magnesium tungstate [Cmmm, orthorhombic] by r2SCAN+U -> incompressibility 156 GPa [measured: MgWO4 (wolframite, P2/c): bulk modulus 160 GPa (powder, high-pressure x-ray diffraction)]
BaLu<sub>2</sub>Te<sub>4</sub> [R-3m, rhombohedral] by HSE -> calculated lowest direct bandgap 2.09 eV
Sc<sub>6</sub>Ru<sub>6</sub>Ga<sub>17</sub> [Fm-3m, cubic] by r²SCAN -> incompressibility 111 GPa
La<sub>2</sub>MgNiO<sub>6</sub> [R-3, rhombohedral] by r2SCAN+U -> calculated energy band gap 1.65 eV
magnesium telluride (111) [P4<sub>2</sub>/mnm, tetragonal] by r²SCAN -> specific surface energy 0.36 J/m2
KH2S3 [P-1] by HSE -> calculated lowest direct bandgap 3.24 eV
Ti<sub>5</sub>V<sub>4</sub>C<sub>6</sub> [P2<sub>1</sub>/m, monoclinic], neutral vacant C site by r²SCAN -> ΔM<sub>tot</sub> per vacancy 0.79 Bohr magnetons
Dy<sub>2</sub>O<sub>2</sub>(O<sub>2</sub>) [C2/m, monoclinic] by r²SCAN -> mean atomic volume 12.8 Å^3/atom
rubidium potassium vanadium oxide (RbK2VO4) [Pnma, #62] by r²SCAN -> mean atomic volume 17.9 Å^3/atom
AgBi5Nb4O18 [Pmc21] by HSE -> net magnetic moment μ 0.00 μB per atom
EuMg8Hg23Te32 [P-42m] by r2SCAN+rVV10 -> heat of formation -0.40 eV per atom
Ba<sub>3</sub>UO<sub>6</sub> (01-12) [R-3, rhombohedral] by r2SCAN+rVV10 -> ionization energy 3.97 eV
CsCo<sub>24</sub>Ge<sub>26</sub> [Pm, monoclinic] by r²SCAN -> incompressibility 53 GPa
Ba2HgTe2 [P4/nmm] by r2SCAN+rVV10 -> mean atomic volume 39.4 Å^3/atom
Ca2PbZrO6 [P-1], (1-10) surface by r²SCAN -> specific surface energy 1.03 J/m2
CuZn<sub>2</sub>GaTe<sub>4</sub> [Pmn2<sub>1</sub>, orthorhombic] by r²SCAN -> modulus of rigidity (G) 26 GPa, Young's modulus 67 GPa